Ca-Pt-Zn compound Ca3Pt7Zn2 in C2/m, monoclinic, Ag substituting for Zn (AgZn), 1 of 6 replaced | r2SCAN+D3(BJ)-ATM | density of states within about 0.4 eV of the Fermi level 0.479 states/eV per atom
Sb4S3Se3 in Pmc2_1, orthorhombic, 2D slab, number of layers: 2 | HSE06@PBE | calculated band gap 1.41 eV [experiment: Sb4S3Se3 (alloy, Pnma): band gap 1.33 eV (nanostructure, optical absorption)]
Nb-Fe-Ni-Ga compound NbFeNiGa in I-4m2, tetragonal, (100) surface plane, slab thickness = 5.8 Å | mBEEF | density of states within about 0.2 eV of the Fermi level 0.967 states/eV per atom
Li2Mg2BiAs (lithium magnesium bismuth arsenide) in P-4m2, tetragonal, Sn substituting for Bi (SnBi), 25% Sn-doped | DFT (r2SCAN) | lattice constant a 4.506 Å | lattice constant c 6.595 Å | mean distance from the doped site to its 8 nearest neighbours 2.827 Å | change in volume per atom -0.724 %
Cd6S4TeSe in C2, monoclinic | PET-OMAD-S+D3(BJ) (machine-learned potential) | energy of formation -0.52 eV per atom
Sn3PtS4Se4 in Pm, monoclinic, Al substituting for Sn (AlSn) (next to 3 S and 3 Se), 1 of 6 replaced | optB88-vdW (remark: doubtful: it includes the strain energy of another functional's geometry) | substitution energy -0.81 eV
Ni-Zn compound NiZn6 in Cmcm, orthorhombic | r2SCAN+rVV10 | density of states within about 0.4 eV of the Fermi level 0.252 states/eV per atom
Ta2Pt2Se5Te3 in P3m1, trigonal | rev-vdW-DF2 | density of states within about 0.4 eV of the Fermi level 0.415 states/eV per atom
Ta-Pt-Ga compound TaPt9Ga2 in P4/mmm, tetragonal, neutral Pt vacancy defect (VPt) (site 1 of 4), 24-site supercell | hybrid DFT (HSE06) | density of states within about 0.4 eV of the Fermi level 0.343 states/eV per atom
Mg2NiAg in Fm-3m | EAM (force field) | elastic constant C11 68.89 GPa | elastic constant C12 80.09 GPa | elastic constant C44 48.56 GPa
Bi2Sb4Se3Te6 in P3m1, trigonal, neutral Te vacancy defect (VTe) (site 1 of 6), 45-atom cell, μi = μi(pure element) | HSE06+D3(BJ) (remark: doubtful: it includes the strain energy of another functional's geometry) | defect formation energy 2.17 eV
Rb4HfTe4 (rubidium hafnium telluride) in I-42m, tetragonal, (110) surface plane, slab thickness = 15.7 Å | hybrid DFT (HSE06) | surface energy 0.18 J/m²
K-Mg-Cd-Sn compound K4MgCdSn2 in P-6m2, hexagonal | hybrid DFT (HSE06) | calculated band gap 0.00 eV
MgSc2SnO6, (10-10) film, about 9 Å thick (on the ordered crystal's own axes), with Ga for the outermost Sc | DFT (PBEsol) | electron affinity 5.01 eV
Ir-Co compound Ir3Co4 in R3m, rhombohedral, Ru substituting for Co (RuCo) (site 3 of 4), 25% Ru-doped | MVS | density of states within about 0.4 eV of the Fermi level 1.061 states/eV per atom | spin polarisation near the Fermi level -30.19 % | net spin moment of the cell 6.324 μB | largest spin moment on one atom 1.987 μB
CsRbTc2F12 (cesium rubidium technetium fluoride) in R-3m, rhombohedral | DFT (r2SCAN) | reflectance at 589 nm 7.180 % | refractive index at 589 nm 1.732 | extinction coefficient at 589 nm 0.000 | refractive index at 193 nm 1.387 | extinction coefficient at 193 nm 0.013
In3GaTeSe3, 2D slab | hybrid DFT (HSE06) | calculated band gap 2.12 eV
akimotoite (MgSiO3) in R-3, Rh substituting for Mg, 1 in 14 | AK13 (remark: doubtful: differences from other cells or methods may come from unequal k-meshes, smearings or other settings) | largest spin moment on one atom 0.842 μB
Sr2CaPt6PdB2 in C2/m, monoclinic, Al substituting for Pt (AlPt), 1 of 18 replaced | hybrid DFT (HSE06) | density of states within about 0.4 eV of the Fermi level 0.253 states/eV per atom
Cr3C (chromium carbide) in Pnma, orthorhombic, (010) surface plane, slab thickness = 13.2 Å | DFT (r2SCAN) | density of states within about 0.2 eV of the Fermi level 0.895 states/eV per atom
scheelite-type barium molybdate in I4_1/a, tetragonal | r2SCAN+rVV10 | calculated widest gap near the Fermi level 4.633 eV | calculated gap between filled and empty levels 4.633 eV [experiment: optical gap 4.3 eV (scheelite, powder, solid-state synthesis at 900 C, crystallite size 154 nm, UV-Vis absorption)]
MgCdZnS3 (magnesium cadmium zinc sulfide) in P6_3mc, hexagonal, (10-10) surface plane, slab thickness = 10.3 Å | DFT (r2SCAN) | surface energy 0.79 J/m²
Ru-Al compound RuAl2 in I4/mmm, tetragonal, Pd substituting for Ru (PdRu), 1 of 16 replaced | DFT (r2SCAN) | calculated gap between filled and empty levels 0.000 eV
Ba-Sr-Ag-In compound BaSrAg6In in P3m1, trigonal | PET-MAD-S 1.6 (machine-learned potential) | volume 24.1 Å³ per atom
Hf-Ni-Zn-Ga compound Hf2Ni4ZnGa, (10-10)-cut slab, roughly 10 Å in thickness, outermost Ni sites occupied by Co | DFT (r2SCAN) | spin polarisation near the Fermi level -16.80 % | largest spin moment on one atom 1.614 μB
ZrRuAl in P31m, neutral Zr-on-Al antisite, 27-atom cell, from the pure elements | rev-vdW-DF2 (remark: doubtful: it includes the strain energy of another functional's geometry) | defect formation energy 1.05 eV
Ag-Zn-Ga compound Ag2Zn3Ga2 in C2/m, monoclinic, (001) surface plane, slab thickness = 6.5 Å | PET-OMAD-S (machine-learned potential) | surface energy 0.80 J/m²
Hf2TiZrO8 (hafnium titanium zirconium oxide) in I-4, tetragonal, neutral antisite Hf on the Zr sublattice (HfZr), 48-atom cell, μi = μi(pure element) | DFT (PBEsol) | defect formation energy -0.08 eV
Rh-In compound RhIn2 in P-62m, hexagonal, (10-10) surface plane, slab thickness = 12.8 Å | N12 | work function 3.77 eV
TaNbSnO6 in Cm | BLYP (remark: doubtful) | hole mass (harmonic mean over directions) 1.940 m_e
elpasolite K2NaCuF6 | PBEsol+DMFT (remark: not the ground state; doubtful: the result may have an error that comes from the set-up or the analysis) | calculated band gap 4.72 eV
Ta2NbW2Mo4 in C2/m, (100) surface, 19.3 Å film | DFT (r2SCAN) | surface energy 3.44 J/m²